Computed values

When alpha-As2Te3 (C2/m) is calculated with r²SCAN+rVV10, the incompressibility is 26 GPa. In the lab, As2Te3 (C2/m) shows a bulk modulus of 24 GPa (powder, high-pressure X-ray diffraction).
When Li5Si3 (R-3m) (spin-orbit: if heavy) is calculated with r²SCAN with the coupling to phonons, the γ (r2SCAN, with SOC correction if any) is 4.40 mJ/(mol K²).
When the (40-3) surface of Zr6Ti2Re (C2/m) is calculated with DFT-r2SCAN, the surface energy is 1.82 J/m2.
We ran DFT-r2SCAN on SnCaSrSi2 (Pnma) and found that its E_form is -0.46 eV/atom.
When MgCeSbN (P4/nmm) is calculated with DFT-HSE06, the calculated minimum direct band gap is 0.77 eV.
When osmium(IV) sulfide (Pnnm) is calculated with DFT-r2SCAN, the mean atomic volume is 15.5 Å^3/atom. In the lab, OsS2 (Pa-3) shows a volume of 14.79 Å³/atom (diffraction).
We ran DFT-PBEsol on Ir2MgP2 (P3_221) and found that its density is 9.28 g/cm³ and its E_hull (compound itself excluded from the hull) is 179 meV per atom.
We ran DFT-r2SCAN on VMn (Pm-3m) and found that its spectral width of the hyperbolic region is 0.00 eV, its chroma C* is 3, its CIELAB lightness is 74, its redness (a*) is 2, its b* component in CIE L*a*b* color space is -2 and its plasma energy (minimum over polarisation directions) is 4.74 eV.
We ran r²SCAN+U on rhombohedral lanthanum orthochromite and found that its density is 6.75 g/cm³ and its E_hull (compound itself excluded from the hull) is -125 meV per atom. In experiments on LaCrO3 (Pnma), the density is 6770 kg/m³ (298 K, from lattice constants).
We ran Boltzmann equation in r²SCAN on Bi6PbO12 (P-1) (temperature: 300) and found that its r²SCAN-calculated mean κ_ph at 300 K is 1.17 W m⁻¹ K⁻¹, its lowest directional κ_L at 300 K (r2SCAN, phonon BTE) is 1.00 W m⁻¹ K⁻¹, its anisotropy factor κ_lat(max)/κ_lat(min) at T = 300 K from the BTE with the r2SCAN meta-GGA is 1.37, its mean fractional phonon linewidth at T = 300 K from r²SCAN Boltzmann transport calculations is 6.52 % and its ratio of coherence conductivity κ_c to total lattice thermal conductivity κ_L at 300 K (BTE with the r2SCAN functional) is 51.66 %.
We ran G0W0@r²SCAN (with r²SCAN's spin-orbit coupling added) on Lu4C3 (I-43d) and found that its calculated minimum direct band gap (G0W0+SOC) is 1.11 eV and its calculated direct QP gap minus fundamental QP gap (G_0W_0, SOC included) is 0.00 eV.
We ran DFT-r2SCAN on IrOs6Re (Pmm2) and found that its mean atomic volume is 14.1 Å^3/atom.